Relaxed structures from a DFT study of interstitial As in BP (F-43m)

They can include metastable forms, forms that only their symmetry keeps from distorting, and reference structures, such as a clean host or a free molecule. Many lattices were held, and may come from another functional.

A supercell with the defect (1 As, 32 B and 32 P atoms, charge +1), relaxed in r2SCAN:
65
Lattice="0 9.0641 0 -9.0641 0 0 0 0 9.0641" pbc="T T T"
B 0 4.533 0.001
B -2.266 6.798 0.001
B -6.887 2.383 0.11
B -4.415 8.975 0.11
P -1.118 3.406 1.144
P -7.935 5.652 1.14
P -3.393 5.68 1.144
P -1.147 7.928 1.14
P -7.983 1.128 1.178
P -3.345 1.153 1.173
P -5.645 3.453 1.172
P -5.67 7.88 1.177
B -4.526 2.273 2.284
B -0.021 2.27 2.297
B -6.8 4.546 2.289
B -2.263 4.535 2.262
B -4.529 6.778 2.297
B -0.004 6.794 2.257
B -6.803 9.06 2.283
B -2.252 9.063 2.289
P -5.665 1.134 3.402
P -1.141 1.132 3.404
P -7.923 3.392 3.402
P -3.392 3.407 3.404
P -5.667 5.657 3.404
P -1.133 5.665 3.393
P -7.941 7.921 3.396
P -3.407 7.939 3.402
B -4.542 0.008 4.535
B -6.79 2.256 4.535
B -2.254 2.268 4.523
B -9.057 4.521 4.513
B -4.53 4.544 4.523
B -6.805 6.772 4.509
B -2.278 6.805 4.513
B -0.026 9.057 4.509
P -7.97 1.126 5.619
P -3.376 1.137 5.642
P -5.662 3.422 5.642
P -7.94 5.643 5.647
P -5.672 7.893 5.619
P -1.155 7.923 5.647
P -1.116 3.403 5.651
P -3.395 5.682 5.651
B -7.011 8.851 6.585
B -4.357 2.441 6.66
B -2.267 0.006 6.79
B -9.061 2.256 6.79
B -6.792 4.531 6.79
B -2.2 4.599 6.758
B -0.079 6.719 6.751
B -4.542 6.802 6.79
P -1.132 1.133 7.924
P -7.94 3.412 7.912
P -3.265 3.533 7.89
P -5.665 5.666 7.924
P -1.137 5.661 7.932
P -8.078 7.785 7.872
P -3.386 7.923 7.912
As -6.384 0.414 8.302
P -4.905 1.893 8.33
B -2.224 2.29 9.058
B -4.509 4.574 9.058
B -6.82 6.761 9.054
B -0.037 9.043 9.054

A supercell with the defect (1 As, 108 B and 108 P atoms, charge +1), relaxed in r2SCAN:
217
Lattice="0 13.5962 0 -13.5962 0 0 0 0 13.5962" pbc="T T T"
B -4.53 0.001 0.002
B -2.268 2.265 0.002
B -4.514 4.548 -0.001
B -0.003 4.535 0.007
B -11.33 6.801 0.002
B -6.783 6.816 -0.001
B -2.266 6.797 0
B -9.065 9.062 0.002
B -4.533 9.064 0
B -6.795 11.328 0.007
B -11.412 2.394 0.116
B -8.936 13.514 0.116
P -3.399 1.133 1.137
P -5.638 3.418 1.144
P -1.139 3.398 1.139
P -12.461 5.67 1.139
P -7.912 5.692 1.144
P -3.392 5.67 1.138
P -10.198 7.931 1.137
P -5.66 7.938 1.138
P -1.139 7.923 1.137
P -12.481 10.172 1.14
P -7.933 10.192 1.139
P -3.408 10.191 1.137
P -1.159 12.445 1.14
P -5.66 12.466 1.139
P -12.518 1.128 1.178
P -7.864 1.155 1.184
P -10.175 3.466 1.184
P -10.202 12.409 1.178
B -6.763 -0.001 2.301
B -9.054 2.276 2.289
B -4.521 2.27 2.275
B -0.032 2.274 2.3
B -6.789 4.541 2.269
B -2.265 4.535 2.269
B -11.331 4.568 2.301
B -9.06 6.809 2.275
B -4.529 6.801 2.267
B -0.002 6.796 2.268
B -11.334 9.054 2.273
B -6.796 9.066 2.269
B -2.269 9.061 2.266
B -9.056 11.298 2.3
B -4.534 11.328 2.268
B -0.007 11.323 2.267
B -11.334 13.592 2.287
B -2.276 13.592 2.273
P -10.196 1.134 3.41
P -5.648 1.139 3.419
P -1.149 1.127 3.416
P -12.464 3.402 3.41
P -7.921 3.41 3.413
P -3.393 3.401 3.406
P -10.192 5.683 3.419
P -5.66 5.671 3.403
P -1.131 5.662 3.402
P -12.466 7.924 3.404
P -7.929 7.937 3.406
P -3.4 7.931 3.401
P -10.204 10.181 3.416
P -5.668 10.199 3.402
P -1.139 10.191 3.401
P -12.472 12.454 3.408
P -7.928 12.463 3.41
P -3.406 12.46 3.404
B -9.063 0 4.537
B -4.529 0.001 4.542
B -11.331 2.267 4.537
B -6.791 2.27 4.54
B -2.27 2.265 4.542
B -9.061 4.539 4.54
B -4.528 4.535 4.533
B 0.001 4.531 4.537
B -11.33 6.802 4.542
B -6.795 6.802 4.533
B -2.266 6.796 4.53
B -9.065 9.06 4.542
B -4.534 9.065 4.53
B -0.004 9.059 4.531
B -11.334 11.324 4.537
B -6.799 11.331 4.537
B -2.271 11.326 4.531
B -0.006 13.592 4.537
P -12.466 1.13 5.666
P -7.93 1.135 5.667
P -3.402 1.132 5.666
P -10.195 3.4 5.667
P -5.66 3.404 5.668
P -1.131 3.397 5.667
P -12.463 5.661 5.667
P -7.927 5.671 5.668
P -3.396 5.665 5.665
P -10.199 7.928 5.666
P -5.665 7.934 5.665
P -1.136 7.926 5.664
P -12.47 10.189 5.663
P -7.933 10.2 5.667
P -3.404 10.195 5.664
P -10.201 12.461 5.666
P -5.67 12.464 5.667
P -1.142 12.457 5.663
B -6.8 0.003 6.8
B -9.062 2.268 6.798
B -4.526 2.269 6.794
B -0.001 2.261 6.798
B -11.327 4.53 6.8
B -6.792 4.538 6.796
B -2.261 4.531 6.794
B -9.061 6.805 6.794
B -4.53 6.8 6.794
B -0.001 6.79 6.793
B -11.335 9.051 6.788
B -6.8 9.069 6.794
B -2.271 9.059 6.792
B -9.069 11.33 6.798
B -4.54 11.329 6.793
B -0.01 11.321 6.79
B -11.334 13.592 6.796
B -2.279 13.592 6.788
P -10.199 1.131 7.927
P -5.656 1.137 7.921
P -1.154 1.125 7.911
P -12.461 3.394 7.933
P -7.925 3.405 7.924
P -3.392 3.401 7.924
P -10.193 5.675 7.921
P -5.66 5.671 7.927
P -1.131 5.66 7.928
P -12.468 7.919 7.921
P -7.93 7.939 7.924
P -3.401 7.929 7.928
P -10.205 10.176 7.911
P -5.671 10.199 7.928
P -1.143 10.188 7.924
P -12.475 12.451 7.917
P -7.936 12.465 7.933
P -3.412 12.459 7.921
B -6.774 2.277 9.045
B -9.053 4.556 9.045
B -0.012 9.041 9.046
B -11.346 11.289 9.028
B -2.29 11.318 9.046
B -0.041 13.581 9.028
B -9.076 0.007 9.068
B -4.534 0.001 9.058
B -11.323 2.255 9.068
B -2.266 2.263 9.058
B -13.593 4.527 9.064
B -4.516 4.54 9.051
B -11.329 6.796 9.058
B -6.791 6.815 9.051
B -2.265 6.793 9.057
B -9.068 9.064 9.058
B -4.538 9.065 9.057
B -6.803 11.334 9.064
P -12.516 1.117 10.146
P -10.213 12.411 10.146
P -7.899 1.142 10.172
P -3.401 1.132 10.189
P -10.189 3.432 10.172
P -5.638 3.415 10.184
P -1.133 3.394 10.194
P -12.461 5.664 10.193
P -7.915 5.693 10.184
P -3.392 5.668 10.194
P -10.199 7.93 10.189
P -5.663 7.939 10.194
P -1.141 7.918 10.193
P -12.485 10.16 10.175
P -7.936 10.198 10.194
P -3.412 10.189 10.193
P -1.17 12.441 10.175
P -5.666 12.465 10.193
B -11.568 13.359 11.108
B -8.874 2.457 11.194
B -6.789 0.013 11.328
B -0.005 2.249 11.328
B -4.521 2.273 11.323
B -11.317 4.541 11.328
B -2.261 4.531 11.328
B -6.699 4.631 11.295
B -9.057 6.809 11.323
B -4.511 6.819 11.325
B -0.001 6.792 11.328
B -2.295 9.035 11.323
B -11.34 9.052 11.321
B -6.8 9.07 11.328
B -0.116 11.214 11.28
B -9.081 11.326 11.328
B -4.538 11.329 11.328
B -2.279 13.587 11.321
P -12.472 3.414 12.447
P -7.779 3.551 12.424
P -12.637 12.29 12.401
P -7.916 12.454 12.447
P -5.648 1.142 12.461
P -1.152 1.123 12.459
P -3.393 3.403 12.463
P -10.188 5.683 12.461
P -5.617 5.714 12.463
P -1.134 5.664 12.464
P -12.469 7.924 12.462
P -7.928 7.937 12.463
P -3.403 7.928 12.463
P -1.191 10.14 12.46
P -10.208 10.179 12.459
P -5.666 10.196 12.464
P -3.407 12.458 12.462
As -10.932 0.398 12.824
P -9.453 1.877 12.851
B -6.747 2.298 13.593
B -9.032 4.583 13.593
B -0.016 9.046 13.593
B -11.361 11.282 13.586
B -2.284 11.314 13.593
B -0.048 13.566 13.586

A supercell with the defect (1 As, 32 B and 32 P atoms, charge +1), relaxed in HSE06 with r2SCAN's correction to the forces for the k-mesh:
65
Lattice="0 9.0329 0 -9.0329 0 0 0 0 9.0329" pbc="T T T"
B -6.86 2.374 0.107
B -4.401 8.948 0.106
P -1.119 3.39 1.14
P -7.911 5.629 1.137
P -3.385 5.656 1.14
P -1.146 7.897 1.137
P -7.959 1.121 1.175
P -3.335 1.145 1.174
P -5.63 3.44 1.174
P -5.654 7.849 1.174
B -0.005 6.77 2.247
B -4.512 2.264 2.275
B -0.022 2.261 2.287
B -6.778 4.532 2.281
B -2.257 4.518 2.252
B -4.514 6.753 2.287
B -6.78 9.028 2.272
B -2.243 9.03 2.281
P -5.649 1.126 3.392
P -1.14 1.125 3.395
P -7.899 3.376 3.391
P -3.384 3.391 3.395
P -5.65 5.635 3.395
P -1.134 5.642 3.382
P -7.917 7.891 3.385
P -3.399 7.909 3.391
B -4.528 0.007 4.519
B -6.768 2.247 4.519
B -2.249 2.258 4.508
B -9.028 4.504 4.495
B -4.517 4.526 4.508
B -6.784 6.748 4.492
B -2.272 6.78 4.495
B -0.027 9.024 4.492
P -7.948 1.119 5.601
P -3.37 1.128 5.627
P -5.647 3.406 5.627
P -1.116 3.387 5.633
P -7.916 5.619 5.627
P -3.388 5.659 5.633
P -5.656 7.861 5.601
P -1.156 7.892 5.627
B -4.346 2.429 6.644
B -6.991 8.818 6.563
B -2.192 4.583 6.73
B -0.084 6.691 6.722
B -2.259 0.004 6.765
B -9.031 2.248 6.766
B -6.771 4.516 6.765
B -4.527 6.777 6.766
P -8.059 7.75 7.843
P -1.133 1.125 7.898
P -7.916 3.397 7.886
P -3.255 3.52 7.861
P -5.65 5.642 7.898
P -1.138 5.637 7.907
P -3.378 7.892 7.886
As -6.371 0.404 8.28
P -4.894 1.881 8.32
B -2.221 2.281 9.024
B -0.001 4.516 9.032
B -4.494 4.554 9.024
B -6.798 6.74 9.02
B -2.26 6.774 9.032
B -0.035 9.011 9.02

A supercell with the defect (1 As, 32 B and 32 P atoms, charge +1), relaxed in PBEsol with r2SCAN's correction to the forces for the k-mesh:
65
Lattice="0 9.0421 0 -9.0421 0 0 0 0 9.0421" pbc="T T T"
B -6.858 2.373 0.1
B -4.41 8.967 0.1
P -1.119 3.395 1.142
P -7.919 5.636 1.138
P -3.387 5.663 1.142
P -1.147 7.905 1.138
P -7.969 1.122 1.177
P -3.334 1.148 1.176
P -5.634 3.448 1.176
P -5.66 7.856 1.176
B -0.005 6.777 2.249
B -4.514 2.268 2.278
B -0.024 2.266 2.29
B -6.788 4.538 2.284
B -2.26 4.523 2.254
B -4.516 6.759 2.29
B -6.787 9.037 2.274
B -2.244 9.037 2.284
P -5.655 1.127 3.394
P -1.142 1.126 3.398
P -7.908 3.38 3.394
P -3.387 3.395 3.399
P -5.656 5.64 3.398
P -1.135 5.647 3.385
P -7.925 7.899 3.389
P -3.402 7.917 3.394
B -4.532 0.007 4.522
B -6.775 2.25 4.522
B -2.252 2.261 4.514
B -9.037 4.508 4.499
B -4.521 4.53 4.514
B -6.791 6.755 4.497
B -2.274 6.787 4.499
B -0.027 9.034 4.496
P -7.956 1.123 5.604
P -3.375 1.127 5.633
P -5.655 3.407 5.633
P -1.117 3.39 5.638
P -7.924 5.624 5.631
P -3.392 5.665 5.638
P -5.659 7.868 5.604
P -1.158 7.901 5.631
B -6.998 8.826 6.561
B -4.358 2.424 6.653
B -2.194 4.588 6.734
B -0.086 6.696 6.722
B -2.262 0.004 6.771
B -9.04 2.251 6.772
B -6.778 4.52 6.771
B -4.531 6.784 6.772
P -1.134 1.126 7.905
P -7.923 3.399 7.893
P -3.259 3.523 7.871
P -5.656 5.648 7.905
P -1.14 5.642 7.918
P -8.071 7.754 7.851
P -3.383 7.901 7.893
As -6.39 0.392 8.3
P -4.888 1.894 8.355
B -2.221 2.283 9.034
B 0 4.52 9.041
B -4.499 4.561 9.034
B -6.804 6.747 9.029
B -2.262 6.782 9.041
B -0.035 9.02 9.029
